Simulation summary

r2SCAN meta-GGA predicts that SrRh2O4 in Pmmn, orthorhombic has a volume per atom of 13.4 Å^3/atom. r²SCANh gives TlCa7Ag16Se16 in P-3m1, trigonal a volume per atom of 23.3 Å^3/atom. r2SCAN meta-GGA predicts that Zn3AlAsS3 in R3m, rhombohedral has a volume per atom of 20.4 Å^3/atom. r2SCAN meta-GGA gives TiSi2O6 in C2/c a volume per atom of 11.6 Å^3/atom. r2SCAN meta-GGA gives Cu3Pd13S7 in R3m, rhombohedral a volume per atom of 15.4 Å^3/atom. r²SCAN+rVV10 gives Ca4Cd3Pb in I4/mmm, tetragonal a volume per atom of 27.6 Å^3/atom. r²SCAN+U gives CoGa7Mo8O32 in Fmm2 a volume per atom of 10.5 Å^3/atom. r2SCAN meta-GGA gives ilmenite-type ZnGeO3 in R-3, rhombohedral a volume per atom of 9.9 Å^3/atom. r²SCAN+U gives Ba7Cu24ScO32 in Cm, monoclinic a volume per atom of 14.5 Å^3/atom. r2SCAN meta-GGA gives Y6MoO12 in R-3 a volume per atom of 13.5 Å^3/atom. r²SCAN+rVV10 gives Cu2ZnSiTeSe3 in Cm, monoclinic a volume per atom of 22.1 Å^3/atom. DFT (PBEsol) predicts that Ru3Si in P4/mmm, tetragonal has a volume per atom of 12.9 Å^3/atom. HSEsol gives BaMg11Zn12Se24 in Pm, monoclinic a volume per atom of 24.6 Å^3/atom. r²SCANh predicts that Cu8In7GaSe8S8 in C2, monoclinic has a volume per atom of 22.4 Å^3/atom. r2SCAN meta-GGA gives Cd4ZnTe5 in R3m a volume per atom of 33.8 Å^3/atom. r²SCAN+U gives Li6Ni9(PO4)8 in P-1, triclinic a volume per atom of 10.5 Å^3/atom. r2SCAN meta-GGA gives Mg8Tl in C2/m, monoclinic a volume per atom of 22.5 Å^3/atom. r2SCAN meta-GGA predicts that Sc6Te5S in C2/m, monoclinic has a volume per atom of 24.3 Å^3/atom. r²SCAN+U+rVV10 gives Ca2Mn3O8 in C2/m a volume per atom of 11.4 Å^3/atom. As measured, it has a volume of 11.53 Å³/atom (diffraction). HSE06 hybrid DFT predicts that BeHgSi2As4 in I-4 has a volume per atom of 21.3 Å^3/atom. r2SCAN meta-GGA predicts that LiPd2Tl in I4/mmm, tetragonal has a volume per atom of 16.1 Å^3/atom. r2SCAN meta-GGA gives SrCaO2 in Pnma, orthorhombic a volume per atom of 15.8 Å^3/atom. r2SCAN meta-GGA gives ScZrPb in P4/nmm, tetragonal a volume per atom of 24.4 Å^3/atom. DFT (PBEsol) gives Cr2GaC MAX phase a volume per atom of 10.8 Å^3/atom.